First-principles data

calcium manganate (CaMnO$_3$) (I4/mcm) by PBEsol -> unit cell dimension a 5.180 Å, lattice parameter c 7.541 Å, density ρ 4.694 g cm⁻³, mean nearest-neighbour distance 1.975 Å
K$_2$NaAlAs$_2$ (Ibam) by r²SCAN -> calculated E$_{gap}$ 1.6 eV
CdMnSe$_2$ (R-3m) by PBE -> magnetic moment per atom 0.0 μB/atom
Hf2NbTiO8 (I-42m) by MACE-MPA-0+D3(BJ) (machine-learned potential) -> C$_{11}$ 440.7 GPa, C$_{12}$ 150.5 GPa, C$_{13}$ 122.4 GPa, C$_{33}$ 370.6 GPa, C$_{44}$ 16.91 GPa
CuGa$_2$ (Amm2), pressure: 1.5 GPa by PBEsol -> unit cell dimension a 4.000 Å, lattice parameter c 18.21 Å, mean nearest-neighbour distance 2.542 Å, mean radius of the first coordination shell around the gallium site 2.747 Å
MgCdZnS$_3$ (P3m1) by WC -> harmonic mean of the directional hole effective masses 0.462 m_0
Ni3TeP3Cl3 (R3), -0.8% uniaxial strain along [0001] by PBE+D3(BJ) -> unit cell dimension a 5.830 Å, lattice parameter c 19.93 Å, density ρ 4.272 g cm⁻³, mean nearest-neighbour distance 2.255 Å, shortest Ni–neighbor distance in the first coordination shell 2.121 Å, longest Ni bond length in the first coordination shell 2.413 Å
ZrSi$_4$C$_5$ (R3m) by GFN1-xTB (tight binding) -> calculated E$_{gap}$ 0.8 eV
Mg$_2$ZnCl$_6$ (C2/m), +1% equibiaxial strain in (100) by PBE+D3(BJ) -> strain-induced change in total energy 0.468 meV per atom, mean biaxial stress (tension positive) 0.474 GPa
Pd4Co2Si3 (Amm2) by LDA (remark: doubtful: it includes the strain energy of another functional's geometry) -> formation energy per atom -0.6 eV/atom
tetragonal monostrontium ruthenate (I4/mcm), -1.2% axial strain in the [110] direction by LDA -> magnetic moment per atom 0.2 μB/atom [lab value: unstrained SrRuO3 (orthorhombic perovskite, Pnma): saturation moment per atom 0.32 μB (single crystal, magnetization)]
Pd$_4$Au$_3$Ag$_2$In$_3$ (P-3m1), pressure: 6 GPa by r²SCAN -> relative volume change -3.948 %
CdGeSe$_2$ (P4mm) by rVV10 (remark: without LO-TO splitting) -> maximum zone-center phonon frequency (no LO-TO splitting) 171 cm⁻¹
α-disodium disulfide, +1% equibiaxial strain in (0001) by LDA -> harmonic mean of the directional hole effective masses 1.025 m_0
Ta3As5 (Pmmm) by PET-OMAD-S (machine-learned potential) -> formation energy per atom -0.1 eV/atom
magnesite (MgCO3) (R-3c) by PBE -> ε$_s$ 7 [lab value: static permittivity 8.1 (298 K)]
TiS2, sheet by r²SCAN -> CBM depth below vacuum 5.7 eV
Mn$_2$Ta$_2$O$_7$ (Fd-3m), magnetic ordering: ferromagnetic by HSE06 -> largest atomic spin magnetic moment 4.641 μ_B
Cs3BiSbBr9 (P3m1) by PBE -> average volume per atom 42 Å³/atom
Ga$_3$PAs$_2$ (Imm2), with the lattice vectors of In$_3$PAs$_2$ by GFN1-xTB (tight binding) (remark: without LO-TO splitting) -> maximum zone-center phonon frequency (no LO-TO splitting) 236 cm⁻¹
B$_2$NP (P-6m2), with the lattice vectors of B$_2$NAs by rev-vdW-DF2 -> mean nearest-neighbour distance 1.766 Å, average P-site bond length (3 nearest neighbors) 1.766 Å
W$_3$MoS$_8$ (Imm2), -3% equibiaxial strain in (010) by PBE+D3(BJ) -> longest Mo bond length in the first coordination shell 2.387 Å, ε$_⊥$ (normal to the (010) plane) 1.011 %
Y$_2$CuO$_4$ (I4/mmm), pressure: 2 GPa by PBEsol -> unit cell dimension a 3.813 Å, lattice parameter c 11.48 Å, density ρ 6.075 g cm⁻³, mean nearest-neighbour distance 2.085 Å, shortest Cu–neighbor distance in the first coordination shell 1.906 Å, longest Cu bond length in the first coordination shell 1.906 Å [lab value: Y2CuO4 (I4/mmm) at ambient pressure: a = 3.86, c = 11.72 Å (powder, X-ray diffraction)]
Pb2HfSnO6 (I4mm) by LDA -> harmonic mean of the directional hole effective masses 0.646 m_0
orthorhombic ReMo2TaS8 (Pmm2), -1% biaxial strain in the (010) plane by r2SCAN+D3(BJ) -> average volume per atom 18 Å³/atom
TaTiSi$_4$ (F222) by PBE -> DOS within ~0.2 eV of E$_F$ 0.262 states/eV per atom
Au$_3$Cu$_5$In$_8$ (P-3m1) by PBEsol -> density ρ 9.684 g cm⁻³, mean nearest-neighbour distance 2.621 Å, unit cell dimension a 4.195 Å, lattice parameter c 20.56 Å, average In-site bond length (6 nearest neighbors) 2.744 Å
ZrTa$_2$TiSi$_4$ (Pmm2), +1.5% axial strain in the [010] direction by r²SCAN -> calculated E$_{gap}$ 0.0 eV
RuNiAl$_2$ (P4/mmm), -0.8% axial strain in the [001] direction by PBE -> unit cell dimension a 3.010 Å, lattice parameter c 5.675 Å, density ρ 6.903 g cm⁻³, mean nearest-neighbour distance 2.558 Å, shortest Ru–neighbor distance in the first coordination shell 2.558 Å, longest Ru bond length in the first coordination shell 3.010 Å
Ni$_2$MnGe (Fm-3m), with the lattice vectors of Ni$_2$MnSn by PBEsol -> magnetic moment per atom 1.1 μB/atom
Fe$_2$OSe (P4/mmm) by rVV10 (remark: not the ground state) -> DOS within ~0.2 eV of E$_F$ 1.141 states/eV per atom, ⟨v$_F$⟩ 2.640 10⁵ m/s, spin polarisation of the electronic states near the Fermi level -51.93 %, Voigt–Reuss–Hill shear modulus 43.07 GPa, E$_{Hill}$ 108.3 GPa, largest atomic spin magnetic moment 2.492 μ_B
NbSSe (R3m), with the lattice vectors of MoSSe by PBE+D3(BJ) -> C$_{13}$ 15.54 GPa, C$_{33}$ 79.95 GPa, C$_{44}$ 11.98 GPa, Poisson's ratio (Hill) 0.290